Simulation summary

Crystal; Symmetry; Case; Functional; Remark; Result; experiment
Ba₂CaWO₆; C2/m; -; PET-OMat-S (machine-learned potential); -; volume 15.5 Å³ per atom; Ba2CaWO6 (I4/m): volume = 14.81 Å³/atom (diffraction)
Zr₄InSnN₂; P6̄m2; -; PET-OMat-S (machine-learned potential); -; lowest optical-branch frequency at the BZ center (negative for an imaginary mode) 62.21 cm⁻¹; -
Bi₃GaP₄; Pm; -; DFT-PBEsol; -; average DOS within approximately ±0.2 eV of the Fermi level 0.265 states/eV per atom; -
AuAg3; I4/mmm; -1% biaxial strain in the (001) plane; vdW-DF3-opt2; -; "average DOS within approximately ±0.2 eV of the Fermi level 0.263 states/eV per atom; ⟨v_F⟩ 12.88 10⁵ m/s"; -
LuScTi₂O₇; C2; -; DFT (LDA); doubtful: it includes the strain energy of another functional's geometry; energy of mixing ΔE_mix (reference states: Lu₂Ti₂O₇ and Sc₂Ti₂O₇, both in space group C2/m) 2.117 meV/atom; -
Mg₄AsPN₆; Cm; -; DFT-HSE06; -; calculated smallest direct gap 5.025 eV; -
LaRuGeN; P4/nmm; -; PBEsol+DMFT; -; "max. long-lived d moment (PM state) 0.141 μB; maximum instantaneous local moment of a d shell 1.476 μB; quasi-particle mass in units of the bare band mass 1.164"; -
ordered CdS₀.₂₅Te₀.₇₅; P3m1; -; Hartree-Fock; -; volume 35.6 Å³ per atom; -
ScAgGaSn; Pmmm; -; DFT-HSE06; -; calculated bandgap energy 0.00 eV; -
Mg₂ScZn₆; P6/mmm; -; DFT-PBEsol; -; lowest optical-branch frequency at the BZ center (negative for an imaginary mode) 78.25 cm⁻¹; -
Sr₂H₄SeS₃; Cm; -2% uniaxial deformation along [001]; r2SCAN+D3(BJ); -; calculated smallest direct gap 3.853 eV; -
Ta₂ZrWC₂; P3m1; -; rSCAN; -; average DOS within approximately ±0.2 eV of the Fermi level 0.198 states/eV per atom; -
LaTaNbIr₂; I4̄m2; -; SCAN; -; average DOS within approximately ±0.2 eV of the Fermi level 0.617 states/eV per atom; -
Sr₃Al₂O₆; I4/mmm; -; GW (G0W0@r2SCAN); -; calculated smallest direct gap 4.027 eV; Sr3Al2O6 (Pa-3): band gap = 6.3 eV
TiNbPd₄; Pmmm; -; DFT-HSE06; doubtful: it includes the strain energy of another functional's geometry; formation enthalpy -0.64 eV atom⁻¹; -
CaAgF₄; I4/mcm; -; DFT-r2SCAN; without LO-TO splitting; highest Γ-point phonon frequency 440 cm⁻¹; -